{"compound": "SiC", "space_group": "P42/mnm", "method": "r2SCAN meta-GGA", "remark": "without LO-TO splitting", "top optical phonon [cm-1]": 927, "experiment": "SiC (3-layer polytype, F-43m): highest zone-centre phonon 795 cm⁻¹ (Raman)"}
{"compound": "Ta2NbAu", "space_group": "P4/mmm, tetragonal", "method": "r2SCAN meta-GGA", "density [g/cm³]": 15.24, "mean distance to the nearest neighbour [Å]": 2.832, "lattice constant a [Å]": 3.372, "lattice constant c [Å]": 6.243, "mean distance from the Ta site to its 14 nearest neighbours [Å]": 3.038}
{"compound": "CsRbLi4P2", "space_group": "Pmm2, orthorhombic", "method": "DFT (PBEsol)", "bulk modulus [GPa]": 22}
{"compound": "Zr3N2", "space_group": "R-3m, rhombohedral", "system": "-2.4% uniaxial strain along [1-100]", "method": "PET-MAD-S 1.6 (machine-learned potential)", "energy relative to the unstrained cell [meV/atom]": 1.994, "uniaxial stress, positive in tension [GPa]": -3.597}
{"compound": "ZrPd2Ag", "space_group": "I4/mmm, tetragonal", "method": "HSE06 hybrid DFT", "computed band gap [eV]": 0.00}
{"compound": "LaSc2LuO6", "space_group": "P3m1, trigonal", "method": "DFT (PBEsol)", "energy of formation [eV/atom]": -3.44}
{"compound": "Cs4CuAg3Po4", "space_group": "I-42m, tetragonal", "method": "r2SCAN meta-GGA", "computed band gap [eV]": 0.67}
{"compound": "CuAgHgSnSe4", "space_group": "I-4, tetragonal", "method": "SG4", "energy of formation [eV/atom]": -0.22}